Calculated properties

| Compound | Symmetry | Case | Method | Remark | Result | expt. |
|---|---|---|---|---|---|---|
| rhombohedral Al1 F6 Rh1 | R-3, no. 148 | - | vdW-DF | doubtful | directionally averaged hole effective mass (harmonic mean) 6.957 mₑ | - |
| trigonal silver aluminum selenide (AgAlSe2) | P3m1, no. 156 | ε_[1-100] = +0.75%, uniaxial | evGW0@r2SCAN | - | calculated energy band gap 2.07 eV | unstrained AgAlSe2 (I-42d): band gap 2.55 eV |